Computed values

intermetallic LiAu3 [Pm-3m] by r²SCAN -> average volume per atom 16.3 Å³ per atom; vs measured: volume = 15.68 Å³/atom (diffraction)
MgZnSe2 (magnesium zinc selenide) [R3m] by r2SCAN+D3(BJ) (remark: doubtful: it includes the strain energy of another functional's geometry) -> formation enthalpy -1.13 eV atom⁻¹
CsCl-type TiRu by PBE -> average DOS within approximately ±0.2 eV of the Fermi level 0.261 states/eV per atom, mean Fermi velocity ⟨v_F⟩ 7.053 10⁵ m/s, Hill shear modulus 111.4 GPa, E_Hill 285.5 GPa, elastic tensor component C11 422.2 GPa, elastic tensor component C12 115.5 GPa
Ge2SiN4 [R3m], (0001) plane strained biaxially by -0.75% by PBE0@PBE -> calculated energy gap 3.78 eV
CuPt-ordered GaAlAs2 [R3m] by PBEsol -> calculated direct gap E_g,dir 0.815 eV
NaCl-type WN by LDA -> average DOS within approximately ±0.2 eV of the Fermi level 0.607 states/eV per atom, E − E(WC-type) 389.0 meV per atom
WSe3 (tungsten selenide) [P4/mbm], (001) plane strained biaxially by -1.5% by PBE+D3(BJ) -> strain energy E_s 1.051 meV per atom, average in-plane stress (σ_xx + σ_yy)/2 (tensile > 0) -0.310 GPa
AgMnTaO4 (silver manganese tantalum oxide) [P4322] by PBE+U -> largest atomic spin magnetic moment 4.620 μ_B
t-HfO2 by r²SCAN -> elastic tensor component C33 317.9 GPa, elastic tensor component C44 18.00 GPa, Poisson's ratio (Hill) 0.357; vs measured: HfO2 (phase not stated): Poisson's ratio = 0.2
Cs2Au2I3Cl3 [Fmm2], -1.2% uniaxial strain along [001] by PBE -> average volume per atom 38.9 Å³ per atom
ZnGaAlO4 (zinc gallium aluminum oxide) [Imma], (001) plane strained biaxially by +2.4% by PBE+D3(BJ) -> effective mass of electrons 0.28 m_0
MoTe2, sheet, +1.2% uniaxial strain along a shortest lattice vector by PBEsol -> min. optical phonon freq. at Γ (imag. as negative) 117.7 cm-1
Cs2LiBiCl6 (cesium lithium bismuth chloride) [P4/mmm] by PET-OMat-S (machine-learned potential) (remark: without LO-TO splitting) -> highest optical phonon frequency at Γ 244 cm-1
ZrTiI8 (zirconium titanium iodide) [P2] by MS2 -> effective mass of electrons 2.82 m_0
BaMnGe2O7 [Cmcm] by PBE+U -> cell length a 5.515 Å, b lattice parameter 16.23 Å, c 7.375 Å
Ho2NiGe3 (holmium nickel germanide) [P6/mmm] by PBE -> formation enthalpy -0.73 eV atom⁻¹
B2 RbI by r²SCAN -> calculated direct gap E_g,dir 4.399 eV; vs measured: RbI (NaCl structure, Fm-3m): band gap = 6.3 eV
YScSi2O7 [C2] by PBE (remark: doubtful) -> m_h* (harmonic average over directions) 2.507 m_0
CoZnO2 (cobalt zinc oxide) [Cm], (001) plane strained biaxially by -2% by PBEsol -> cell length a 11.63 Å, b lattice parameter 3.143 Å, c 7.744 Å, volumetric mass density 5.683 g/cm^3, ⟨d_NN⟩ 1.943 Å, smallest first-neighbour distance of oxygen 1.928 Å
SnPbGe2 [P-4m2], -2% uniaxial strain along [001] by PBEsol (remark: doubtful: the k-mesh, or the interpolation on it, may be too coarse) -> density of states at the Fermi level 0.109 states/eV per atom
Cd4SSeTe2 [P3m1], -1.5% biaxial strain in the (0001) plane by r2SCAN+D3(BJ) -> calculated direct gap E_g,dir 0.486 eV
TiSn3S4Te4 [C2/m] by r²SCAN -> cell length a 12.83 Å, b lattice parameter 8.563 Å, c 7.312 Å, volumetric mass density 5.169 g/cm^3, ⟨d_NN⟩ 2.646 Å, conventional unit cell angle β 123.5 deg
chalcopyrite CuGaSe2, under biaxial strain of +2.4% in the (001) plane, other dimensions fixed by PBE+D3 -> calculated energy gap 0.00 eV; vs measured: unstrained CuGaSe2 (chalcopyrite, I-42d): band gap = 1.7 eV (direct)
KH [Fm-3m] by PBE -> calculated energy gap 3.45 eV
TiMoN2 [P63/mmc], at 4 GPa by SCAN -> average DOS within approximately ±0.2 eV of the Fermi level 0.567 states/eV per atom
Hf5S3Se7 [Cm] by optB86b-vdW (remark: doubtful: it includes the strain energy of another functional's geometry) -> formation enthalpy -1.47 eV atom⁻¹
Zr2TaNbSi4 (zirconium tantalum niobium silicide) [P2/m], (100) plane strained biaxially by -2% by optB88-vdW -> average DOS within approximately ±0.2 eV of the Fermi level 0.558 states/eV per atom
GeSiO4 [P-421m], +1% uniaxial deformation along [001] by PBEsol -> static relative permittivity 12.4
In2GaAlS5O [Cm], -2.4% uniaxial deformation along [010] by PBEsol -> strain energy E_s 4.393 meV per atom, uniaxial stress σ (positive in tension) -3.081 GPa
MgZnSn2O6 (magnesium zinc tin oxide) [R3], (0001) plane strained biaxially by +2.4% by rigid-ion Morse (force field) -> strain energy E_s 13.51 meV per atom, average in-plane stress (σ_xx + σ_yy)/2 (tensile > 0) 7.705 GPa
VTaSi4 [Amm2] by PBE -> average DOS within approximately ±0.2 eV of the Fermi level 0.552 states/eV per atom
ZrSi5C6 [P3m1] by optB88-vdW -> effective mass of electrons 0.30 m_0